Compound	Space group	System	Functional	Remark	Result	experiment
monoclinic Ni3Ga4	C2/m, monoclinic	-	vdW-DF-C09	-	mean atomic volume 14 Å3/atom	Ni3Ga4 (Ia-3d): volume = 13.27 Å³/atom (diffraction)
wurtzite MgO	P63mc	(10-10) surface, 8.6 Å film	HSE03	-	CBM depth below vacuum 2.3 eV	MgO (Fm-3m): electron affinity = 0.85 eV
AsPTe3	-	2D sheet	revPBE+D3(BJ)	-	CBM depth below vacuum 4.0 eV	-
(0 0 1) pyrite copper disulfide surface	-	film 11.4 angstroms in thickness	LDA	-	DOS within ~0.2 eV of EF 0.468 states/eV per atom	-
Td-tungsten ditelluride	-	2D sheet, thickness 1 layer	rVV10	doubtful: it includes the strain energy of another functional's geometry	formation enthalpy 0.1 eV/atom	-
monoclinic ordered Cd0.2Hg0.8Te	Cm, monoclinic	Sb_{Te} (site 4 of 5), sublattice concentration 1/15	LDA	doubtful: it includes the strain energy of another functional's geometry	ΔE_sub 0.7 eV	-
rhombohedral CdZnAsI	R3m, rhombohedral	Cu_{Zn}, sublattice concentration 1/7	RPBE	-	calculated HOMO-LUMO energy gap ΔEHL 0.000 eV	-
MgZnI4	P2/m	sheet, 2 layers	r2SCAN+rVV10	-	effective mass of electrons 0.38 m_e	-
1T-platinum diselenide	P-3m1, trigonal	2D sheet, thickness 1 layer	r²SCAN	-	calculated energy gap 1.5 eV	PtSe2 (layered 1T, P-3m1): band gap = 0.6 eV (few layers, 2 layers, scanning tunneling spectroscopy)
(11-20) rhombohedral ordered In0.8Al0.2P0.6Sb0.4 surface	R3m, rhombohedral	film 4.3 angstroms in thickness	PBEsol	-	CBM depth below vacuum 3.7 eV	-
hexagonal Ti5Ge3	P63/mcm, hexagonal	neutral Ti_{i}, supercell of 32 atoms, under titanium-rich conditions	PBE	-	E_f 2.4 eV	-
orthorhombic iron tetraboride (FeB4)	Pnnm, orthorhombic	(0 1 0) slab, film 13.2 angstroms in thickness	r2SCAN+rVV10	-	DOS within ~0.2 eV of EF 0.196 states/eV per atom; spin polarization ratio near the Fermi energy -22.31 %; largest on-site spin moment 0.984 Bohr magnetons	-
(11-20) hexagonal ordered Hf0.5Zr0.5N surface	P-6m2, hexagonal	film 9.5 angstroms in thickness	PBEsol	doubtful: it includes the strain energy of another functional's geometry	surface formation energy 2.8 J m-2	-
molybdenum disulfide (MoS2)	-	W_{Mo} in a sheet, sublattice concentration 1/12	PBEsol	-	CBM depth below vacuum 4.2 eV	-
cubic ordered Ti0.5Hf0.5O2	F-43m, cubic	Ga_{Hf}, sublattice concentration 1/4	PBEsol	doubtful	ΔE_sub 6.9 eV	-
trigonal ordered In0.5Al0.5N	P3m1, trigonal	neutral Li_{i}, biaxially strained by +1.5% in the (0001) plane (ordered-cell indices), supercell of 36 atoms	PBE	-	maximum change in position of a host atom 0.103 Å	-